| crystal | space group | system | theory | remark | result | measured |
|---|---|---|---|---|---|---|
| NbW | Cmmm, orthorhombic | - | DFT-LDA | - | calculated band gap 0.00 eV | - |
| Cs2I6PbSn | P4/m, tetragonal | - | SevenNet-l3i5 (machine-learned potential) | - | lowest optical phonon at the zone centre (negative if imaginary) -52.35 cm⁻¹ | - |
| Na2NbS6Ta | P4/m, tetragonal | at p = 6 GPa | DFT (r2SCAN) | - | calculated band gap 0.00 eV | - |
| HgCd3S4 | P3m1 | on the lattice of HgZn3S4 | DFT (PBE) | - | mean distance to the nearest neighbour 2.412 Å; mean distance from the Cd site to its 4 nearest neighbours 2.413 Å | - |
| CoNiO2 | R-3m, rhombohedral | +2.25% (0001) biaxial strain, out-of-plane dimension fixed | rigid-ion Morse (force field) | - | energy relative to the unstrained cell 5.986 meV/atom; mean in-plane stress, positive in tension 3.052 GPa | - |
| Sr2HfSnO6 | P4/m | at 4 GPa | DFT (PBEsol) | - | calculated band gap 3.76 eV | - |
| RuCrCN | P63mc | at 7.5 GPa | DFT (PBEsol) | - | volume 8.7 Å³ per atom | - |
| MgHgSeTe | R3m | - | DFT (PBEsol) | - | calculated band gap 0.00 eV | - |
| Mo2Se8TaW | Pmm2, orthorhombic | +0.75% (010) biaxial strain | PBE+D3(BJ) | - | volume 20.3 Å³ per atom | - |
| HfSSe | - | sheet, +1% biaxial strain in its plane | DFT (r2SCAN) | - | energy relative to the unstrained cell 2.208 meV/atom; mean in-plane stress, positive in tension 0.945 N/m | - |
| MnTe | R-3m | - | DFT (PBE) | - | density of states within about 0.4 eV of the Fermi level 0.244 states/eV per atom; largest spin moment on one atom 3.942 μB | MnTe (NiAs type, P63/mmc): ordered moment 5 μB (for Mn) |
| AsGa2In4P3Sb2 | Cm, monoclinic | - | DFT (PBEsol) | - | energy of formation -0.15 eV per atom | - |
| Al5InN6 | P3m1, trigonal | - | MACE-MPA-0+D3(BJ) (machine-learned potential) | - | energy of formation -1.25 eV per atom | - |
| Be3Cd3SSe5 | P3m1, trigonal | -1.5% (0001) biaxial strain | PBEsol+D3 | - | hole mass (harmonic mean over directions) 0.387 m_e | - |
| KLaO2 | R-3m | - | DFT (PBE) | - | calculated smallest direct gap 3.871 eV | - |
| Cl6LiNb | R-3, rhombohedral | - | PBE0@PBE | - | calculated band gap 4.36 eV | - |
| CuFe | P-6m2, hexagonal | -3% (10-10) biaxial strain | MACE-MPA-0 (machine-learned potential) | - | volume 11.6 Å³ per atom | - |
| cubic CsO4Cl | F-43m | +3.6% biaxial strain in the (111) plane | revPBE | - | energy relative to the unstrained cell 2.408 meV/atom; mean in-plane stress, positive in tension 0.441 GPa | - |
| ordered AlP0.5As0.5 | R3m, rhombohedral | - | PBE+D3 | - | mean electron mass 0.32 electron masses | - |
| ordered Hf0.5Ti0.5O2 | I-4m2, tetragonal | - | r2SCAN+rVV10 | doubtful | mean electron mass 0.84 electron masses | - |
| NbO6TaV | C2/m, monoclinic | - | DFT (PBE) | - | density of states within about 0.4 eV of the Fermi level 0.349 states/eV per atom; spin polarisation near the Fermi level 51.54 %; largest spin moment on one atom 2.180 μB | - |
| zinc-blende GaAs | F-43m | +1.6% uniaxial strain along [110], other dimensions held | bond-order (force field) | without LO-TO splitting | top optical phonon 300 cm⁻¹ | unstrained GaAs (F-43m): highest zone-centre phonon 269 cm⁻¹ (far-infrared ellipsometry) |
| GeHf2N4 | Pm, monoclinic | - | DFT (PBE) | - | mean electron mass 0.41 electron masses | - |
| InGaSeTe | R3m | - | DFT-LDA | - | hole mass (harmonic mean over directions) 0.104 m_e; shear modulus (Hill average) 16.80 GPa; Young's modulus (Hill average) 42.16 GPa; elastic constant C11 77.68 GPa; elastic constant C12 22.12 GPa | - |
| GeSiV | P4mm, tetragonal | - | DFT (PBEsol) | - | density of states within about 0.4 eV of the Fermi level 0.450 states/eV per atom | - |
| AgCu3Se2 | R-3m, rhombohedral | - | DFT (r2SCAN) | - | lattice constant a 4.093 Å; lattice constant c 20.95 Å; density 7.482 g/cm³; mean distance to the nearest neighbour 2.548 Å | - |
| AlBa2O6Ta | P4/mmm, tetragonal | +1% (001) biaxial strain | HSE06@PBE | - | calculated smallest direct gap 3.083 eV | - |
| Co3O7PbY | Cm, monoclinic | - | PBE+U | - | energy of formation -1.83 eV per atom | - |
| S3SeSnZr | P3m1, trigonal | - | PBE+D3(BJ) | - | volume 22.9 Å³ per atom | - |
| Ga2LiNaTe4 | P-42c, tetragonal | - | DFT (PBEsol) | doubtful | mean electron mass 0.36 electron masses | - |
| In | I-43m, cubic | - | PBE+D3 | doubtful | density of states within about 0.4 eV of the Fermi level 0.458 states/eV per atom | - |
| TaMoSiN | R3m | at 1.5 GPa | WC | - | density of states within about 0.2 eV of the Fermi level 0.488 states/eV per atom; mean Fermi velocity 3.915 10⁵ m/s | - |